LDA gives the Ga2Al2PAs3(11-20) surface (R3m, No. 160) (slab thickness = 5.9 Å) a mean nearest-neighbour (NN) spacing of 2.383 Å, a slab thickness between the outermost nuclei of 4.452 Å and a shortest nearest-neighbor distance of 2.304 Å.

As measured, bulk BiTeI (P-3m1) has a band gap of 0.38 eV. LDA (VWN) gives a 2D slab of BiTeI (P3m1, No. 156) (number of layers: 1) a calculated E_g^dir of 1.875 eV.

LDA predicts that cobalt substituting for copper in BaCu2As2 (I4/mmm, No. 139) (1 out of 10) has a density of states within about 0.4 eV of the Fermi energy of 0.461 states/eV per atom.

r²SCAN gives the (110) surface of β1-Cu3Al (Fm-3m) (4.1 Å film) a work function Φ of 4.7 eV.

LDA predicts that a (110)-oriented film of ZnGeAs2 (~8 Å thick, outermost As replaced by Bi) has an E_vac − E_VBM of 4.5 eV.

GGA-PBE predicts that the (100) surface of W3Ge2Si4 (Fmm2) (4.6 Å film) has a density of states within about 0.2 eV of the Fermi energy of 0.692 states/eV per atom.

PBE0@PBE predicts that Cd3SeS2 (Imm2, No. 44) has a calculated maximum bandgap in the neighbourhood of the Fermi energy of 2.528 eV and a calculated energy of the lowest unoccupied state relative to the highest occupied state of 2.528 eV.

MACE-MPA-0 (machine-learned potential) predicts that a neutral copper-on-silicon antisite defect in ThCu2Si2 (I4/mmm, No. 139) (25-atom supercell, referenced to the pure elements) has a defect formation energy of 0.9 eV.

r²SCAN gives InGaBAlP4 (Pm, No. 6) an electron effective mass of 0.45 m_0.

GGA-PBE predicts that Sc2Nb2BC (Cm, No. 8) has a density of states within about 0.4 eV of the Fermi energy of 0.641 states/eV per atom.

GGA-PBEsol gives the Mg2ZnO3(10-10) surface (P-3m1, No. 164) (slab thickness = 5.1 Å) an E_vac − E_VBM of 5.9 eV.

HSE06@PBE gives the CdZnO2(010) surface (Pmc2_1, No. 26) (slab thickness = 6.1 Å) a calculated energy band gap of 2.3 eV.

Experimentally, CdTe (F-43m) has a volume of 34.01 Å³/atom (diffraction). GGA-PBE gives hexagonal CdTe an atomic volume of 36 A^3/atom.

GGA-PBE gives In2GaAlN4 (Pm, No. 6) an average distance between Ga and its 4 nearest neighbours of 1.981 Å and an average distance between In and its 4 nearest neighbours of 2.175 Å.

GGA-PBE gives the rhombohedral CsGeCl3(11-20) surface (slab thickness = 11.6 Å) an E_vac − E_VBM of 5.8 eV.

LDA gives CuPt-ordered InGaP2 (R3m) a heat of formation of -0.2 eV/atom.

SevenNet-0 (machine-learned potential) gives a neutral lithium monovacancy in Li3BaGaTe4 (P-43m, No. 215) (36-atom supercell, referenced to the pure elements) a defect formation energy of 0.2 eV.

GGA-PBE predicts that Ni3RuPt2 (C2/m) (remark: doubtful: it includes the strain energy of another functional's geometry) has a heat of formation of 0.0 eV/atom.

GGA-PBE predicts that a neutral phosphorus monovacancy (site 1 of 4) in TaNb6P7 (P-6m2, No. 187) (supercell of 42 atoms) has a calculated energy of the lowest unoccupied state relative to the highest occupied state of 0.000 eV.

LDA predicts that the (001) surface of rock-salt TiN (Fm-3m) (8.4 Å film) has a density of states within about 0.2 eV of the Fermi energy of 0.500 states/eV per atom.

GGA-PBEsol gives scandium substituting for hafnium in HfZrO4 (P-4m2, No. 115) (1 out of 4) (remark: doubtful) a substitution energy E_sub of 3.0 eV.

GGA-PBE gives the (010) surface of Ta2O5 (Cmmm) (13.0 Å film) an E_vac − E_VBM of 5.6 eV.

GGA-PBEsol predicts that a neutral scandium monovacancy in YSc2N3 (P-3m1, No. 164) (24-atom supercell, referenced to the pure elements) has a defect formation energy of 10.0 eV.

rVV10 predicts that a neutral antimony monovacancy in ScGe2SbTe5 (P3m1, No. 156) (supercell of 36 atoms) (remark: doubtful) has a net spin magnetization integrated over the cell of 0.487 μ_B and a maximum spin magnetic moment on a single atom of 0.038 μ_B.

MACE-MPA-0+D3(BJ) (machine-learned potential) gives a neutral Cl vacancy (next to 2 Ti) in HfTiN2Cl2 (Pmm2) (24-atom cell, from the pure elements) a defect formation energy of 2.9 eV.

SCAN gives Al4N3P (P3m1, No. 156) a density of states within about 0.4 eV of the Fermi energy of 0.050 states/eV per atom.

PET-OMat-S (machine-learned potential) predicts that silicon substituting for aluminum (site 2 of 4) in GaAl2N3 (Cm, No. 8) (1 out of 8) has a substitution energy E_sub of 1.6 eV.

r2SCAN+SOC predicts that a neutral W-on-Ta antisite (site 2 of 2) in Ta2WC3 (P21/m) (24-atom cell) has a density of states within about 0.4 eV of the Fermi energy of 0.385 states/eV per atom.

r²SCAN gives YSc4N5 (I4/m, No. 87) (remark: doubtful) an electron effective mass of 0.24 m_0.

GGA-PBE gives tin substituting for bismuth in Al5Sb4Bi (I-4m2, No. 119) (1 out of 5) (remark: doubtful) a substitution energy E_sub of 0.6 eV.

Measurements on Sc2O3 (Ia-3) find a formation enthalpy of -1908.7 kJ/mol (298 K). PBE+rVV10L gives Sc2O3 (R-3c, No. 167) a heat of formation of -3.6 eV/atom.

Experiment gives BaO (Fm-3m) an electron affinity of 1.3 eV. GGA-PBEsol predicts that the NaCl-type BaO(001) surface (slab thickness = 11.0 Å) has an electron affinity (EA) of 0.9 eV.